Computed values

D019 Fe3Sn (shear strain of +3.6% between the [11-20] and [0001] directions) was studied in DFT (LDA), where its density of states within about 0.2 eV of the Fermi level equals 0.645 states/eV per atom, its spin polarisation near the Fermi level equals -20.07 % and its largest spin moment on one atom equals 2.538 μB. As measured, unstrained Fe3Sn (P63/mmc) has an ordered moment of 2.2 μB (for Fe, saturation magnetisation).

trigonal HfRePtSe6 (P3m1, no. 156) was studied in DFT (r2SCAN), where its density of states within about 0.2 eV of the Fermi level equals 0.211 states/eV per atom, its spin polarisation near the Fermi level equals -9.12 % and its largest spin moment on one atom equals 2.094 μB.

Within optB88-vdW, monoclinic Sr2SnPbSi (Pm, no. 6) (ε_biax = -1.2% in the (010) plane) is found to have a density of states within about 0.2 eV of the Fermi level of 0.400 states/eV per atom, an energy relative to the unstrained cell of 1.925 meV/atom and a mean in-plane stress, positive in tension of -0.969 GPa.

hexagonal HfNiP (P-6m2, no. 187) was studied in DFT (PBEsol), where its density of states within about 0.2 eV of the Fermi level equals 0.546 states/eV per atom and its mean Fermi velocity equals 4.303 10⁵ m/s.

Within DFT (PBEsol), tetragonal Ag5AuIn2 (I4/mmm, no. 139) is found to have a density of states within about 0.2 eV of the Fermi level of 0.301 states/eV per atom.

Within hybrid DFT (HSE06), rhombohedral Hf2TiN2 (R-3m, no. 166) (at the lattice parameters of Hf2ZrN2) is found to have a density of states within about 0.2 eV of the Fermi level of 0.313 states/eV per atom.

Eu3Bi2 (P-3m1) was studied in PBEsol+D3(BJ)+U+SOC, where its density of states within about 0.2 eV of the Fermi level equals 0.069 states/eV per atom, its largest spin moment on one atom equals 6.730 μB and its largest orbital moment on one atom, in size equals 0.021 μB.

BaPdSn (P63/mmc) (on the lattice of BaCuSn) was studied in DFT (PBEsol), where its density of states within about 0.2 eV of the Fermi level equals 0.957 states/eV per atom, its Drude plasma energy (mean over directions) equals 4.388 eV, its Drude plasma energy (in the basal plane) equals 5.124 eV, its Drude plasma energy (along c) equals 2.294 eV, its resistivity times mean free path, ρλ (mean over directions) equals 14.26 10⁻¹⁶ Ω m² and its resistivity times mean free path, ρλ (in the basal plane) equals 11.68 10⁻¹⁶ Ω m².

rhombohedral Pt3Pd5 (R-3m, no. 166) (at the lattice parameters of Pt3Ag5) was studied in DFT (r2SCAN) (remark: doubtful), where its density of states within about 0.2 eV of the Fermi level equals 2.091 states/eV per atom.

Within DFT (PBEsol), TiAl3-type VPd3 (shear strain of +3% between the [100] and [001] directions) is found to have a density of states within about 0.2 eV of the Fermi level of 0.834 states/eV per atom, a mean Fermi velocity of 2.893 10⁵ m/s, a spin polarisation near the Fermi level of 19.71 %, a largest spin moment on one atom of 0.326 μB, an energy relative to the unstrained cell of 5.009 meV/atom and a shear stress of 3.794 GPa.

Sr2Cu2GeSi (P4mm) was studied in hybrid DFT (HSE06), where its density of states within about 0.2 eV of the Fermi level equals 0.396 states/eV per atom.

tetragonal LaIr2Al2 (I4/mmm, no. 139) (at the lattice parameters of LaIr2Ga2) was studied in WC, where its density of states within about 0.2 eV of the Fermi level equals 0.508 states/eV per atom.

orthorhombic ReNi2 (Cmcm, no. 63) was studied in r²SCAN+SOC, where its density of states within about 0.2 eV of the Fermi level equals 0.695 states/eV per atom.

cubic Sc3Ga (Pm-3m, no. 221) was studied in DFT (r2SCAN), where its density of states within about 0.2 eV of the Fermi level equals 1.673 states/eV per atom, its mean Fermi velocity equals 1.928 10⁵ m/s, its Drude plasma energy (mean over directions) equals 3.546 eV and its resistivity times mean free path, ρλ (mean over directions) equals 10.92 10⁻¹⁶ Ω m².

Within DFT (PBEsol), B1 ScSe (ε_biax = +1.5% in the (110) plane) is found to have a density of states within about 0.2 eV of the Fermi level of 0.605 states/eV per atom, a mean Fermi velocity of 6.525 10⁵ m/s, an energy relative to the unstrained cell of 4.455 meV/atom and a mean in-plane stress, positive in tension of 2.288 GPa.

YNi3Ga2 (Cmmm) was studied in LAK, where its density of states within about 0.2 eV of the Fermi level equals 0.717 states/eV per atom.

Within DFT (LDA), tetragonal ZrNi2Si2 (I4/mmm, no. 139) (pressure: 5 GPa) is found to have a density of states within about 0.2 eV of the Fermi level of 0.562 states/eV per atom.

Within DFT (r2SCAN), orthorhombic BaCa2Zn2 (Cmmm, no. 65) is found to have a density of states within about 0.2 eV of the Fermi level of 0.874 states/eV per atom.

tetragonal ZrTaMo2Ge2 (P4mm, no. 99) was studied in optB86b-vdW, where its density of states within about 0.2 eV of the Fermi level equals 0.708 states/eV per atom.

Within hybrid DFT (HSE06), Ta4GeSi (I422) is found to have a density of states within about 0.2 eV of the Fermi level of 0.409 states/eV per atom.

Within HISS+SOC, orthorhombic TiTaNi2Si2 (Amm2, no. 38) is found to have a density of states within about 0.2 eV of the Fermi level of 0.316 states/eV per atom.

tetragonal MgPt2Sn (I4/mmm, no. 139) was studied in optB88-vdW, where its density of states within about 0.2 eV of the Fermi level equals 0.411 states/eV per atom and its mean Fermi velocity equals 8.513 10⁵ m/s.

Within mBEEF, Y2PtAg (Fm-3m) is found to have a density of states within about 0.2 eV of the Fermi level of 0.617 states/eV per atom and a mean Fermi velocity of 5.750 10⁵ m/s.

Within hybrid DFT (HSE06), PtTe (P63/mmc) is found to have a density of states within about 0.2 eV of the Fermi level of 0.468 states/eV per atom and a mean Fermi velocity of 7.036 10⁵ m/s.

Within DFT (r2SCAN), C15 TiCr2 (ε_biax = +3% in the (001) plane) is found to have a density of states within about 0.2 eV of the Fermi level of 0.517 states/eV per atom, an energy relative to the unstrained cell of 19.52 meV/atom and a mean in-plane stress, positive in tension of 7.410 GPa.

Rh2AgIn (P4/mmm) (on the lattice of Rh2ZnIn) was studied in optB88-vdW, where its density of states within about 0.2 eV of the Fermi level equals 1.030 states/eV per atom and its mean Fermi velocity equals 3.230 10⁵ m/s.

rhombohedral TaMo6 (R-3m, no. 166) (ε_biax = +2% in the (0001) plane) was studied in DFT (PBEsol), where its density of states within about 0.2 eV of the Fermi level equals 0.533 states/eV per atom, its energy relative to the unstrained cell equals 15.74 meV/atom and its mean in-plane stress, positive in tension equals 7.879 GPa.

orthorhombic MgCa2Pt2 (Immm, no. 71) was studied in DFT (PBEsol), where its density of states within about 0.2 eV of the Fermi level equals 0.409 states/eV per atom, its Drude plasma energy (mean over directions) equals 4.905 eV and its resistivity times mean free path, ρλ (mean over directions) equals 14.49 10⁻¹⁶ Ω m².

Ir2RhPt (I-4m2) was studied in DFT (r2SCAN), where its density of states within about 0.2 eV of the Fermi level equals 1.014 states/eV per atom, its mean Fermi velocity equals 4.881 10⁵ m/s, its Drude plasma energy (mean over directions) equals 7.486 eV, its Drude plasma energy (in the basal plane) equals 8.090 eV, its Drude plasma energy (along c) equals 6.101 eV and its resistivity times mean free path, ρλ (mean over directions) equals 5.135 10⁻¹⁶ Ω m².

Within revTPSS, tetragonal ZrVGe (P4/nmm, no. 129) is found to have a density of states within about 0.2 eV of the Fermi level of 0.464 states/eV per atom.

trigonal ZrW2Mo2C5 (P3m1, no. 156) was studied in DFT (LDA), where its density of states within about 0.2 eV of the Fermi level equals 0.389 states/eV per atom.

monoclinic Sn3Se4TeS (Cm, no. 8) (at the lattice parameters of Pt3Se4TeS) was studied in rVV10, where its density of states within about 0.2 eV of the Fermi level equals 0.310 states/eV per atom.